PBEsol gives TiCu3 (Pmmn) (-0.5% uniaxial strain along [100]) a V/N of 12.4 Å3/atom. PBEsol+SOC gives rhombohedral GaAg (R3̄m, rhombohedral) a V/N of 16.6 Å3/atom. Measurements on GaAg (Pm-3m) find a volume of 15.94 Å³/atom (diffraction).